PBE+D3(BJ) predicts that the (100) surface of Rb2S3 [Cmc21] (7.4 Å film) has an ionisation energy of 4.48 eV.
optB86b-vdW gives a sheet of Bi2Te3 an ionisation energy of 5.60 eV.
DFT-HSE06 predicts that the (100) surface of Ruddlesden–Popper Cs2CdCl4 [I4/mmm] (13.4 Å film) has an ionisation energy of 6.87 eV.
In experiments on CsCl (Pm-3m), the ionisation energy is 7.71 eV (photoelectric threshold). r2SCAN+D3(BJ) gives the (001) surface plane of rock-salt CsCl [Fm-3m, cubic] (t_film = 6.9 Å) an ionisation energy of 6.01 eV.
In the lab, SnSe (orthorhombic (GeS-type, Pnma)) shows an ionisation energy of 4.92 eV ((100) face, XPS secondary cut-off). DFT-PBEsol gives a two-dimensional crystal of alpha-SnSe (number of layers: 4) an ionisation energy of 4.45 eV.
DFT-PBE predicts that the (11-20) surface plane of CdHgSe2 [P3m1, trigonal] (t_film = 6.5 Å) has an ionisation energy of 5.59 eV.
optB88-vdW predicts that a sheet of HfSSe [P2/m] (1 layer) has an ionisation energy of 6.09 eV.
Measurements on GeSe (orthorhombic (GeS-type, Pnma)) find an ionisation energy of 5.47 eV (photoemission). DFT-PBE predicts that a sheet of rhombohedral GeSe [R3m] (2 layers) (remark: doubtful) has an ionisation energy of 5.45 eV.
DFT-r2SCAN predicts that the (110) surface plane of cubic BaCl2 [Fm-3m, cubic] (t_film = 10.3 Å) has an ionisation energy of 6.56 eV.
DFT-r2SCAN predicts that the (010) surface plane of CdZnSe2 [Pmc21, orthorhombic] (t_film = 14.4 Å) has an ionisation energy of 5.84 eV.
PBE+D4 gives the (100) surface plane of Ga4AlP5 [Imm2, orthorhombic] (t_film = 7.8 Å) an ionisation energy of 5.44 eV.
r2SCAN+D3(BJ) gives the (110) surface plane of Li2ClF [P4/mmm, tetragonal] (t_film = 7.2 Å) (remark: doubtful: the cells may differ in a second way, such as a distortion that only some of them made, so their differences needn't come from the stated change) an ionisation energy of 7.73 eV.